Computed values

Crystal & Space group & experiment & Functional & Volume [Å3/atom] \\
\hline
LuAl$_3$Se$_6$ & C2/m, monoclinic & - & r2SCAN+rVV10 & 25.4 \\
AlOCl & Pmmn & volume 16.71 Å³/atom (diffraction) & r2SCAN & 15.4 \\
LiCuSc$_2$Se$_4$ & C2/m, monoclinic & - & r2SCAN+rVV10 & 19.5 \\
BaFe$_3$O$_6$ & Cmcm, orthorhombic & - & r2SCAN+rVV10 & 14.2 \\
BiCuS$_2$ & P$\bar{3}$m1, trigonal & BiCuS2 (Pnma): volume 21.85 Å³/atom (diffraction) & r2SCAN & 22.2 \\
BiCd$_4$O(BO$_3$)$_3$ & Cm, monoclinic & volume 12.21 Å³/atom (293 K, diffraction) & PBE & 12.7 \\
CeNiPd$_4$As$_3$ & Cmcm, orthorhombic & - & r2SCAN & 17.4 \\
Hf10Mo3Si & P63/mmc & - & r2SCAN & 20.4 \\
BaPtSi$_3$ & I4mm, tetragonal & - & r2SCAN & 19.7 \\
Fe$_7$TiO$_{12}$ & Cm, monoclinic & - & r2SCAN+U & 10.8 \\
Cs2Zn3S4 & P2/c & - & HSE06 & 26.3 \\
MnPd$_3$Ge$_2$ & Pnma, orthorhombic & - & r2SCAN & 15.1 \\
Ba$_2$ZnN$_2$ & I4/mmm, tetragonal & volume 22.51 Å³/atom (diffraction) & HSE06 & 22.5 \\
LiCrO$_2$ (lithium chromium oxide) & Fd$\bar{3}$m, cubic & LiCrO2 (R-3m): volume 8.76 Å³/atom (diffraction) & r2SCAN & 8.6 \\
KPt$_2$ScO$_6$ & P$\bar{3}$1m, trigonal & - & r2SCAN & 16.3 \\
Re2B3 & R-3m & - & PBE & 9.8 \\